Formula; Symmetry; System; Theory; Remark; Cell volume per atom [Å^3/atom]; measured
wolframite-type MnMoO4; -; (001) in-plane biaxial strain of -2.25%; MS-PBEl; -; 11.2; unstrained MnMoO4 (C2/m): volume = 14.23 Å³/atom (diffraction)
TiTaRu3Al3; Pmm2; -; OFR2; -; 14.6; -
AuCu2GeTe4; Aem2; -; PBEsol; -; 27.0; -
Zr4In2AlGa; Cmmm; -2% biaxial strain in the (001) plane; PBEsol; -; 19.5; -
Li6UO6; R-3m; -; PET-MAD-S 1.6 (machine-learned potential); -; 11.5; volume = 11.35 Å³/atom (diffraction)
Li2AuBi; Cmcm; -; r2SCAN; -; 21.1; Li2AuBi (F-43m): volume = 18.38 Å³/atom (diffraction)
Pb3Be3S2Se4; Cm; ε_[010] = +1.5%, uniaxial; PBEsol+D3(BJ); -; 23.2; -
C6H16Cu2N2O12; P-1; P = 1.5 GPa; rev-vdW-DF2; -; 8.5; C6H16Cu2N2O12 (P-1) at ambient pressure: volume = 9.22 Å³/atom (293 K, diffraction)
B11 TiAg; P4/nmm; -; EAM (force field); -; 17.7; TiAg (P4/mmm): volume = 17.17 Å³/atom (diffraction)
Sn3Si3C8; R3m; -; PBEsol; -; 12.1; -
TiS; P-6m2; (11-20) in-plane biaxial strain of +2.4%; r2SCAN; -; 15.4; unstrained TiS (R-3m): volume = 14.86 Å³/atom (diffraction)
Ag2LiSbTe4; I-42m; -; PBEsol; -; 32.2; -
InSnSe; R-3m; -; optPBE-vdW; -; 33.8; -
InAuSb; F-43m; -; HSE12s; -; 25.1; -
D03 Cu3Sn; -; P = 12 GPa; MACE-MPA-0 (machine-learned potential); -; 13.3; Cu3Sn (Cmcm) at ambient pressure: volume = 14.29 Å³/atom (293 K, diffraction)
C4H6Se4; P2_1/c; -; HSE06+D3(BJ); doubtful: the cell's symmetry or starting geometry may have kept it from a lower structure; 12.3; -
Hf2PtSi2; Immm; -; OFR2; -; 16.2; -
Nb2SnO6; C2/c; -; MACE-MPA-0 (machine-learned potential); -; 13.7; volume = 12.87 Å³/atom (diffraction)
Na3ClBr2; P-3m1; -; LDA; -; 23.1; -
Na3TaS4; I-42m; -; MACE-MPA-0 (machine-learned potential); -; 29.1; -
LaSnTe3; P-31m; -; MACE-MPA-0+D3(BJ) (machine-learned potential); -; 35.8; -
SrCa3S4; Cmmm; -; PBEsol; -; 23.4; -
B4AlP3Sb2; Imm2; -; r2SCAN; -; 15.7; -
TaNbTe8; P422; -; r2SCAN; -; 30.3; -